First-principles data

| Formula | Space group | Case | Theory | Remark | Result | experiment |
|---|---|---|---|---|---|---|
| ZnIn2SnP4 | I-42m | - | rSCAN | doubtful: it includes the strain energy of another functional's geometry | heat of formation -0.31 eV/atom | - |
| Rb5KO2Te | P4/mmm | - | HISS | doubtful | directional harmonic mean hole mass ⟨1/mh*⟩⁻¹ 2.109 m₀ | - |
| AsBi5 | Cm | - | LDA | - | density of states within about 0.4 eV of the Fermi energy 0.283 states/eV per atom | - |
| LiO2Cl | Cmcm | - | rev-vdW-DF2 | - | mean atomic volume 14.2 Å^3/atom | LiO2Cl (P42/ncm): volume = 14.35 Å³/atom (293 K, diffraction) |
| KYTe2 | R3m | - | optB88-vdW | - | calculated band-gap energy 1.38 eV | - |
| shandite-type Ni3In2Se2 | - | ε_biax = -2.25% in the (11-20) plane, all other strains zero | r2SCAN | - | average nearest-neighbor distance 2.384 Å; minimum distance from Ni to its nearest neighbors 2.249 Å; maximum distance from Ni to its first-shell neighbors 2.256 Å | - |
| CoGaSn | F-43m | - | PET-OMAD-S (machine-learned potential) | - | bulk modulus K 110 GPa | - |
| Al3NAs2 | P3m1 | - | PBEsol | without LO-TO splitting | highest-frequency Γ mode without LO–TO splitting 696 cm^-1 | - |